Simulation summary

When orthorhombic GdScS₃ (space group Pnma) is calculated with HSE, the calculated least direct gap is 2.90 eV. In the lab, it shows a band gap of 2.1 eV (optical band gap). We ran HSE on rhombohedral lithium nitrate (space group R-3c) and found that its calculated least direct gap is 5.48 eV. We ran HSE on monoclinic Cu₂ZnGeTe₂S₂ (space group C2) and found that its calculated least direct gap is 1.10 eV, its calculated band gap with spin-orbit coupling is 1.00 eV, its density is 5.31 g/cm³ and its energy above competing phases is 46 meV/atom. We ran HSE on tetragonal CuHg₂BS₄ (space group I-42m) and found that its calculated band gap is 1.40 eV. We ran r2SCAN+rVV10 on orthorhombic Ta₃WS₈ (space group Imm2) and found that its magnetic moment is 0.00 μB/atom. We ran Boltzmann equation in r2SCAN on TmAgTe2 (space group P-3m1) and found that its mean width of the phonons, as a share of their frequency, at 300 K by the Boltzmann equation in r2SCAN is 12.26 %. When tetragonal ScTi₂Al₅ (space group P4/mmm) is calculated with r²SCAN, the largest atomic moment is 0.61 μB, the magnetisation is 0.00 T, the size of the spin polarisation at Fermi level is 0.00 % and the lead of parallel spins over the best other order is -13 meV per magnetic atom. When orthorhombic calcium titanate is calculated with PBE0, the magnetic moment is 0.00 μB/atom. We ran r2SCAN+rVV10 on Sr8PdN4 (space group R-3m) and found that its density is 4.00 g/cm³, its energy above competing phases is 29 meV/atom, its cohesive energy is 3.70 eV/atom and its states at Fermi level is 0.25 per eV per atom. When monoclinic RbNbO(P₂O₇) (space group P2₁/c) is calculated with r²SCAN, the bulk modulus is 34 GPa. When orthorhombic Al₄GeO₇ (space group Pmn2₁) is calculated with r²SCAN, the electronic permittivity by r2SCAN is 2.87. We ran r2SCAN+rVV10 on the (0001) facet of trigonal Mg₂In₂Se₅ (space group P-3m1) and found that its ionization potential is 5.51 eV. When orthorhombic barium zinc oxysulfide (space group Cmcm) is calculated with r²SCAN, the electronic permittivity by r2SCAN is 4.75. We ran r²SCAN on cubic Ca₂Pd₆Be (space group Fm-3m) and found that its formation energy is -0.66 eV/atom. We ran Boltzmann equation in the hybrid HSE06+D3 on YBiSe3 (space group R3m) (temperature: 300) (remark: relaxed again to a volume 9% smaller than its try's) and found that its mean lattice thermal conductivity at 300 K by the Boltzmann equation in HSE06 is 3.60 W/(m K), its lattice thermal conductivity in its worst direction at 300 K by the Boltzmann equation in HSE06 is 1.68 W/(m K), its ratio of the best direction's lattice thermal conductivity to the worst's at 300 K by the Boltzmann equation in HSE06 is 2.72, its mean width of the phonons, as a share of their frequency, at 300 K by the Boltzmann equation in HSE06 is 1.33 % and its share of the lattice thermal conductivity that is tunnelling between modes at 300 K by the Boltzmann equation in HSE06 is 1.92 %. When hexagonal K₃Mo₂Br₉ (space group P6₃/m) is calculated with r2SCAN+U+rVV10 with independent particles and r2SCAN+U+rVV10's gap, at long wavelengths, the long-wave birefringence by independent particles is 0.018 and the long-wave refractive index by independent particles is 1.96.